When trigonal RbKGeF₆ (P312) is calculated with GGA-PBEsol, the Voigt–Reuss–Hill shear modulus is 8.11 GPa, the Hill-averaged Young's modulus is 21.36 GPa, the C11 is 43.52 GPa, the C12 is 28.07 GPa and the C13 is 10.85 GPa.
When tetragonal Zr₄RuPd (P4/mmm) is calculated with WC, the electronic DOS in a window of about ±0.2 eV centered on the Fermi energy is 0.837 states/eV per atom.
When monoclinic Sr₆As₃P (Cm) is calculated with r²SCAN, the directionally averaged hole effective mass (harmonic mean) is 0.377 m0.
When rhombohedral CrGaB₂O₆ (R3̄) (↑↑ spin arrangement) is calculated with PBEsol+SOC, the net spin moment is 0.30 μ_B/atom.
When tetragonal Y₂CuZn₄Ga₃ (P4̄m2) (ε_biax = -2% in the (100) plane) is calculated with GGA-PBEsol (remark: doubtful), the electronic DOS in a window of about ±0.2 eV centered on the Fermi energy is 0.334 states/eV per atom.
When orthorhombic CoNi₃Ge₂Si₂ (Amm2) is calculated with HSE, the electronic DOS in a window of about ±0.2 eV centered on the Fermi energy is 0.130 states/eV per atom.
When Ga2Al4P5As (P3m1) is calculated with PBEsol+SOC, the directionally averaged hole effective mass (harmonic mean) is 0.344 m0.
When In (Fm-3m) is calculated with WC (remark: doubtful: it includes the strain energy of another functional's geometry), the relative energy vs. the I4/mmm polymorph is -0.050 meV per atom.
When tetragonal Sr₅CaCd₄ (P4/mmm) is calculated with PET-OMat-S (machine-learned potential), the incompressibility is 20 GPa.
When LiLuS2 (R-3m) (-3% biaxial strain in the (0001) plane) is calculated with TM, the volume is 17.9 A^3/atom.
When tetragonal ZrPt₅Co₂ (I4/mmm) (FM state) is calculated with r²SCAN, the volume is 14.9 A^3/atom.
When BaSe2Te (P-421m) is calculated with r²SCAN+D4, the conduction-band effective mass is 0.64 m0.
We ran r²SCAN on cubic K₂CaPbI₆ (Fm3̄m) and found that its calculated lowest direct band-gap energy E_dir is 3.579 eV.
We ran DFT-LDA on orthorhombic KGeO₂H (Cmcm) (remark: doubtful: it includes the strain energy of another functional's geometry) and found that its formation energy per atom is -1.13 eV atom⁻¹.
When CaLa2ZrO6 (R-3) is calculated with GGA-PBEsol, the optical absorption threshold at 10 per micron is 4.590 eV, the reflectivity at 589 nm is 15.12 %, the index of refraction at 589 nm is 2.272, the k at 589 nm is 0.000, the index of refraction at 193 nm is 2.190 and the k at 193 nm is 1.215.
We ran N12 on monoclinic Mn₂Fe₃Co₂ (Cm) and found that its electronic DOS in a window of about ±0.2 eV centered on the Fermi energy is 1.549 states/eV per atom, its spin polarization near E_F is 8.39 % and its maximum site-projected spin moment is 2.162 Bohr magnetons.
When hexagonal Zr₆GaAl (P6̄m2) is calculated with HSEsol, the electronic DOS in a window of about ±0.2 eV centered on the Fermi energy is 0.603 states/eV per atom.
We ran PET-MAD-S 1.6 (machine-learned potential) on rhombohedral NaAlS₂ (R3m) (remark: without LO-TO splitting) and found that its highest phonon wavenumber at q = 0 (without LO–TO splitting) is 455 1/cm.
We ran SevenNet-0 (machine-learned potential) on monoclinic Tl₂PbGe₂Te₄ (C2/m) and found that its volume is 33.1 A^3/atom.
We ran GGA-PBEsol on full-Heusler FeCo₂Ga and found that its volume is 11.2 A^3/atom. Experimentally, FeCo2Ga (Fm-3m) has a volume of 11.80 Å³/atom (diffraction).
We ran r²SCAN on Gd2Cu2S5 (P42/m) and found that its electronic DOS in a window of about ±0.4 eV centered on the Fermi energy is 0.304 states/eV per atom, its spin polarization near E_F is -0.71 %, its Voigt–Reuss–Hill shear modulus is 11.72 GPa, its Hill-averaged Young's modulus is 33.48 GPa, its C11 is 109.1 GPa and its C12 is 63.11 GPa.
When Na2HgSnS2Te2 (Fmm2) (+1.5% uniaxial strain along [001]) is calculated with HSE, the lattice parameter a is 8.332 Å, the unit-cell parameter b is 8.935 Å, the c-axis length is 14.03 Å, the mass density is 4.352 g/cm^3, the average nearest-neighbor distance ⟨d_NN⟩ is 2.615 Å and the shortest Na nearest-neighbour distance is 2.745 Å.
We ran HSE on tetragonal CoNiP (P4/nmm) (ε_biax = +1.5% in the (100) plane) (remark: doubtful: the average over energy may be far from the value at the Fermi level itself, and can even change the other way) and found that its electronic DOS in a window of about ±0.2 eV centered on the Fermi energy is 0.073 states/eV per atom.
When trigonal TiPt₂S₂Se₄ (P3m1) (at 1 GPa) is calculated with r²SCAN+D3(BJ), the volume is 20.1 A^3/atom.
When In2Ga2SbTe3 (Imm2) is calculated with HSE, the electronic DOS in a window of about ±0.2 eV centered on the Fermi energy is 0.279 states/eV per atom.
We ran GGA-PBEsol on tetragonal MnPt₅Sb (P4/mmm) and found that its volume is 16.5 A^3/atom.
When orthorhombic Hf₅In (Cmmm) is calculated with MACE-MPA-0 (machine-learned potential), the frequency of the lowest Γ-point optical mode (negative values denote imaginary frequencies) is 75.85 1/cm.
We ran r²SCAN+D3(BJ) on triclinic C₄H₁₂P₁₀S₈ (P1̄) (at 2 GPa) and found that its volume is 14.6 A^3/atom.
We ran r²SCAN on rhombohedral Cd₆ZnS₂Se₅ (R3m) (ε_biax = -1.2% in the (0001) plane) and found that its volume is 26.6 A^3/atom.
When tetragonal Pd₈Tl (I4/mmm) is calculated with GFN1-xTB (tight binding), the incompressibility is 122 GPa.
We ran DD-RSH-CAM on monoclinic C₄H₇N₃S₂ (P2₁/c) (remark: doubtful: the cells may differ in a second way, such as a distortion that only some of them made, so their differences needn't come from the stated change) and found that its calculated band gap is 4.04 eV.
When TiTe3 (P4/mmm) (on the lattice of SnTe3) is calculated with HSE12s, the calculated band gap is 0.00 eV.